hybrid DFT (HSE06) predicts that Ba2SrCaS4 [Cmmm, orthorhombic] has an energy of formation of -2.2 eV per atom.
DFT (r2SCAN) gives CsK5S6 [Amm2, orthorhombic] an energy of formation of -1.1 eV per atom.
DFT (r2SCAN) gives Ge substituting for C (site 4 of 4) in TiSi6C7 [Imm2] (2.86% Ge) (remark: doubtful: the cell isn't fully relaxed) a computed widest gap near the Fermi level of 1.257 eV and a computed gap between filled and empty levels of 1.257 eV.
SevenNet-0 (machine-learned potential) gives H substituting for O in Ba2ZrSnO6 [I4/mmm] (1 in 18) a substitution energy of 4.2 eV.
hybrid DFT (HSE06) predicts that Ga3AlAs3Sb [R3m] has a volume of 24 Å³ per atom.
DFT (PBEsol) gives the Zr2TiN2 (010) surface [C2/m, monoclinic] (film thickness 9.2 Å) a work function of 3.4 eV.
DFT (r2SCAN) predicts that a neutral W-on-Ta antisite (site 1 of 3) in Ta6WC7 [C2/m] (56-atom cell, from the pure elements) (remark: doubtful) has a defect formation energy of 1.9 eV.
optPBE-vdW predicts that the Zn5SSe2Te2 (100) surface [I-4m2, tetragonal] (film thickness 8.2 Å) has an electron affinity of 4.0 eV.
LDA+SOC predicts that a slab model of the (001) surface of Ta2W3 (~8 Å slab cut parallel to {100} of the cubic parent structure, with Nb occupying the outermost W sites) has a work function of 4.1 eV.
HSE06+D3(BJ) gives a neutral Se vacancy (site 3 of 4) in TaSn2S2Se4 [P3m1] (36-atom cell, from the pure elements) (remark: doubtful: it includes the strain energy of another functional's geometry) a defect formation energy of 1.8 eV.
MACE-MPA-0 (machine-learned potential) predicts that Cd3In2O6 [R3m, rhombohedral] has a bulk modulus of 113 GPa.
HSE12s predicts that In incorporated on the Ir sublattice (In(Ir)) in Cu3Au-type TaIr3 (1 in every 24 substituted) has a density of states within about 0.4 eV of the Fermi level of 0.252 states/eV per atom.
DFT (PBEsol) gives the (110) surface of TaCo4Al5 [P4/mmm] (6.0 Å film) a density of states within about 0.2 eV of the Fermi level of 0.913 states/eV per atom.
hybrid DFT (HSE06) gives Sb incorporated on the Zn sublattice (Sb(Zn)) (next to 4 S) in Zn3S2Se [P31m, trigonal] (doped with 16.7% antimony) a computed gap between filled and empty levels of 0.000 eV.
r2SCAN+D3(BJ)-ATM gives the InGaSe3 (010) surface [Cc, monoclinic] (film thickness 6.0 Å) a surface energy of 0.4 J/m².
Experiment gives CuInTe2 (I-42d) a band gap of 0.98 eV. hybrid DFT (HSE06) gives CuInTe2 [Pmn21, orthorhombic] a computed widest gap near the Fermi level of 0.373 eV and a computed gap between filled and empty levels of 0.373 eV.
vdW-DF2 predicts that BaNiGe [Pnma, orthorhombic] has a density of states within about 0.4 eV of the Fermi level of 0.630 states/eV per atom.
DFT (PBEsol) gives the GdCu2Si2 (100) surface [I4/mmm, tetragonal] (film thickness 7.9 Å) a work function of 4.2 eV.
DFT (r2SCAN) gives neutral interstitial Au (Au(i)) in Au3In [Pm-3m, cubic] (supercell of 32 atoms) a largest shift of a host atom of 0.520 Å.
hybrid DFT (HSE06) gives neutral antisite Sb on the As sublattice (Sb(As)) (site 2 of 3) in In6P2As3Sb [P1, triclinic] (supercell of 24 atoms) a computed widest gap near the Fermi level of 0.264 eV and a computed gap between filled and empty levels of 0.264 eV.
Experimentally, CaF2 (Fm-3m) has a band gap of 12.0 eV. TASK predicts that fluorite CaF2 has a computed widest gap near the Fermi level of 10.38 eV and a computed gap between filled and empty levels of 10.38 eV.
DFT (r2SCAN) gives a neutral vacant Pt site (Va(Pt)) (6-fold site) in MnPt3O6 [Cmmm, orthorhombic] (30-atom cell, μ_i = μ_i(pure element)) (remark: not the ground state) a defect formation energy of 2.1 eV.
r2SCAN+D3(BJ) gives the BaIrSbO6 (11-20) surface [P312, trigonal] (film thickness 10.6 Å) a largest spin moment on one atom of 0.558 μB.
DFT (r2SCAN) gives W incorporated on the Ti sublattice (W(Ti)) in tetragonal perovskite BaTiO3 (1 in every 8 substituted) a lattice constant a of 4.012 Å, a lattice constant c of 3.996 Å, a mean distance from the doped site to its 6 nearest neighbours of 1.950 Å and a change in volume per atom of -0.892 %.